In experiments on In0.5Ga0.5N (alloy, wurtzite, P63mc), the band gap is 1.75 eV (film, 295 K, optical absorption). Within HSE06@PBE, InGaN2 (space group P3m1) (+2.4% biaxial strain in the (0001) plane) is found to have a computed lowest direct bandgap of 1.227 eV. GaAlIn2O6 (space group No. 8) (ε_biax = +1.6% in the (001) plane) was studied in HSE06@PBE, where its computed lowest direct bandgap equals 3.387 eV. In the lab, unstrained GaN (2H, P63mc) shows a band gap of 3.4 eV. gallium nitride (uniaxially strained by +1.2% along [1-100]) was studied in HSE06@PBE, where its computed lowest direct bandgap equals 3.134 eV. SnSiO4 (space group No. 65) (at a pressure of 2 GPa) was studied in HSE06, where its computed lowest direct bandgap equals 3.747 eV. Experiment gives Si (Fd-3m) a smallest direct gap of 3.4 eV (300 K). Within HSE06, 2H-silicon is found to have a computed lowest direct bandgap of 1.724 eV. Ta2AlLaO8 (space group No. 5) (ε_biax = -1% in the (100) plane) was studied in PBE, where its computed lowest direct bandgap equals 3.514 eV. Measurements on In0.25Ga0.75As (alloy, F-43m) find a band gap of 1.18 eV (film, strained on GaAs, optical measurement). Ga3InAs4 (space group No. 215) (ε_biax = -1.2% in the (001) plane) was studied in HSE06+D3(BJ)-ATM, where its computed lowest direct bandgap equals 1.022 eV. Within PBEsol, ZrSi5N8 (space group No. 6) (ε_biax = -2.4% in the (100) plane) is found to have a computed lowest direct bandgap of 2.454 eV.